- NbO$_6$ScSr$_2$ (P4/mmm): PBE cell volume per atom 13.7 Å³ per atom
- germanium(II) telluride (F$\bar{4}$3m): LDA cell volume per atom 35.7 Å³ per atom; vs observed: GeTe (Fm-3m): volume = 27.16 Å³/atom (diffraction)
- MnMoOsZr (I$\bar{4}$m2): PBE formation energy -0.05 eV/atom
- BFeHf (P$\bar{6}$2m): optB88-vdW calculated E$_{gap}$ 0.00 eV
- hexagonal diamond Si (P63/mmc), +1% biaxial strain in the (10-10) plane, other dimensions held: PBE effective mass of electrons 0.28 mₑ; vs observed: unstrained Si (phase not stated): electron mass = 0.19 m_e (light electrons (smaller of two masses))
- fluorite-type cobalt disilicide (Fm$\bar{3}$m): PBEsol (remark: without LO-TO splitting) highest Γ-point phonon frequency 344 1/cm
- Hf$_4$N$_5$Nb (I4/mmm): PBEsol DOS near E$_F$ (about ±0.2 eV) 0.287 states/eV per atom
- WS3 (Pm-3m): PET-MAD-S 1.6 (machine-learned potential) bulk elastic modulus 120 GPa